DFT results

Task: estimate the mBEEF result for monoclinic Li2HgSiS3Te (space group Cm).
Answer: volume 22.9 Å³/atom

Task: estimate the PBEsol+D3(BJ) result for monoclinic AsOF (space group Cc).
Answer: volume 14.6 Å³/atom

In experiments on unstrained HfSiO4 (I41/amd), the volume is 10.73 Å³/atom (diffraction).
Task: estimate the r2SCAN meta-GGA result for zircon-type hafnium orthosilicate ((001) plane strained biaxially by -1.5%).
Answer: volume 10.6 Å³/atom

Q: What does AM05 give for TiNbW2N4 (space group Amm2)?
A: The volume is 10.0 Å³/atom.

Q: What does HISS give for tetragonal Be2CuAlTe4 (space group I-42m)?
A: The volume is 24.8 Å³/atom.

Q: What does HISS give for orthorhombic In4GaPAs4 (space group Imm2)?
A: The volume is 26.2 Å³/atom.

Q: What does HSE06 hybrid DFT give for SrPdSi3 (space group I4mm)?
A: The volume is 18.5 Å³/atom.

Q: What does HSE06 hybrid DFT give for rhombohedral manganese(II) hexafluorotitanate (MnTiF6) (space group R-3)?
A: The volume is 15.7 Å³/atom.

Q: What does PET-OMAD-S (machine-learned potential) give for triclinic scandium dioxide (ScO2) (space group P-1)?
A: The volume is 10.8 Å³/atom.

Task: estimate the DFT (PBEsol) result for orthorhombic RbKAuAs (space group Ama2) (at 3 GPa).
Answer: volume 27.2 Å³/atom

Q: What does r2SCAN meta-GGA give for tetragonal tin(IV) sulfide (SnS2) (space group I-42d)?
A: The volume is 28.8 Å³/atom.

Q: What does revTPSS give for tetragonal VWGe2Si2 (space group P4mm)?
A: The volume is 13.7 Å³/atom.

Task: estimate the optB88-vdW result for monoclinic Ti4MoWC4 (space group Pm).
Answer: volume 11.7 Å³/atom

Q: What does SevenNet-l3i5 (machine-learned potential) give for hexagonal Ti5In (space group P-62m) ((0001) plane strained biaxially by +1%)?
A: The volume is 18.3 Å³/atom.

Task: estimate the Stillinger-Weber (force field) result for rhombohedral ordered ZnS0.5Se0.5 (space group R3m) ((0001) plane strained biaxially by -1%).
Answer: volume 21.2 Å³/atom

Task: estimate the r2SCAN meta-GGA result for orthorhombic ordered Ta0.5Nb0.5W (space group Imm2).
Answer: volume 16.8 Å³/atom